DFT results

| crystal | symmetry | system | theory | remark | result | measured |
|---|---|---|---|---|---|---|
| Sn₂GeSiO₈ | R3m, no. 160 | - | GGA-PBE | - | ΔHf -1.66 eV per atom | - |
| diopside (CaMgSi₂O₆) | - | (001) in-plane biaxial strain of +2% | r²SCAN | - | volume per atom 11.3 A^3/atom | unstrained CaMgSi2O6 (C2/c): volume = 10.96 Å³/atom (297 K, diffraction) |
| scandium gallium nitride (Sc₃GaN₄) | C2/m, no. 12 | at the lattice parameters of Sc₃InN₄ | GGA-PBEsol | - | computed VBM–CBM gap 0.57 eV | - |
| GaBAs₂ | R3m, no. 160 | - | GGA-PBE | - | volume per atom 18.8 A^3/atom | - |
| TiSiO₄ | Cmmm, no. 65 | - | GGA-PBEsol | - | mh* (harmonic average over directions) 1.787 m_e | - |
| ε-GaSe | - | - | SevenNet-0+D3(BJ) (machine-learned potential) | - | ΔHf -0.58 eV per atom | formation enthalpy = -159 kJ/mol, or -0.824 eV/atom (298 K) |
| niobium oxide (Nb₂O₅) | Pmmn, no. 59 | (001) in-plane biaxial strain of +2.4% | GGA-PBE | - | unit cell dimension a 3.932 Å; b-axis lattice constant 13.32 Å; cell length c 3.960 Å; D_calc 4.256 g/cm³; mean distance to the closest neighbouring atom 1.888 Å; shortest O nearest-neighbour distance 1.797 Å | unstrained Nb2O5 (phase not stated): density = 4.47 g/cm³ (given as specific gravity) |
| C40 VSi2 | P6222 | - | MACE-MPA-0 (machine-learned potential) | - | bulk modulus B 225 GPa | bulk modulus = 167.2 GPa (single crystal, Hill average of measured single-crystal elastic constants) |
| manganese palladium germanide (MnPdGe) | P6̄2m, no. 189 | - | GGA-PBE | - | computed VBM–CBM gap 0.00 eV | - |
| magnesium mercury telluride (MgHgTe₂) | Fd3̄m, no. 227 | - | PBEsol+D3(BJ) | doubtful: it includes the strain energy of another functional's geometry | ΔE relative to the P4/mmm configuration 62.47 meV atom⁻¹ | - |
| sodium tin oxide (Na₂Sn₂O₅) | P4/mmm, no. 123 | - | GGA-PBE | doubtful: the cell is unstable against strain in DFT | single-crystal elastic constant C11 65.99 GPa; single-crystal elastic constant C12 238.9 GPa; single-crystal elastic constant C13 38.53 GPa; single-crystal elastic constant C33 106.0 GPa; single-crystal elastic constant C44 18.37 GPa | - |
| Cd₄S₃Te | P3m1, no. 156 | - | HSE | - | computed VBM–CBM gap 0.78 eV | - |
| Sn₂Si₄C₅Ge | Pm, no. 6 | - | GGA-PBE | - | N(E) within ~0.4 eV of EF 0.086 states/eV per atom | - |
| SiS2-type BeCl₂ | - | +1.5% strain applied along the [001] axis | r2SCAN+D3(BJ) | - | electron effective mass 0.62 m_e | - |
| rutile-type ZrO2 | P42/mnm | +1.2% biaxial strain in the (001) plane | GGA-PBEsol | - | volume per atom 12.9 A^3/atom | unstrained ZrO2 (P21/c): volume = 11.72 Å³/atom (diffraction) |
| CdPbO2 | - | sheet | MACE-MPA-0 (machine-learned potential) | without LO-TO splitting | highest-frequency Γ mode without LO–TO splitting 477 1/cm | - |
| C15 ScAl₂ | Fd3̄m, no. 227 | (001) in-plane biaxial strain of +3% | DFT-LDA | - | volume per atom 18.2 A^3/atom | - |
| PtSSe | - | 2D sheet, in-plane strain: -1.5%, biaxial | BLYP | - | conduction band minimum below the vacuum level 4.12 eV | - |
| indium gallium phosphide (InGa₂P₃) | P6₃mc, no. 186 | - | GGA-PBE | - | single-crystal elastic constant C33 155.8 GPa; single-crystal elastic constant C44 34.10 GPa; Poisson's ratio νH in the Hill approximation 0.248; Vickers hardness predicted by an empirical model 6.243 GPa; polycrystalline longitudinal sound velocity 5.398 km/s; shear sound speed (polycrystalline) 3.124 km/s | - |
| CuCo3 | P-6m2 | - | r²SCAN | - | computed VBM–CBM gap 0.00 eV | - |
| Mg2ZnO3 | C2/m | -3% biaxial strain in the (010) plane | rigid-ion Morse (force field) | - | energy relative to the unstrained structure 19.82 meV atom⁻¹; average in-plane stress (tensile positive) -11.77 GPa | - |
| gallium aluminum phosphide (GaAl₅P₆) | Cm, no. 8 | - | PET-OMAD-S (machine-learned potential) | - | volume per atom 20.4 A^3/atom | - |
| Ti₂N₂ClBr | Pmm2, no. 25 | (001) in-plane biaxial strain of +0.75% | PBE+D3(BJ) | - | energy relative to the unstrained structure 1.387 meV atom⁻¹; average in-plane stress (tensile positive) 1.762 GPa | - |
| hafnium zirconium vanadium nitride (HfZr₄V₂N₇) | Cm, no. 8 | (001) biaxial strain, ε∥ = +2%, ε⊥ = 0 | GGA-PBEsol | - | computed VBM–CBM gap 0.00 eV | - |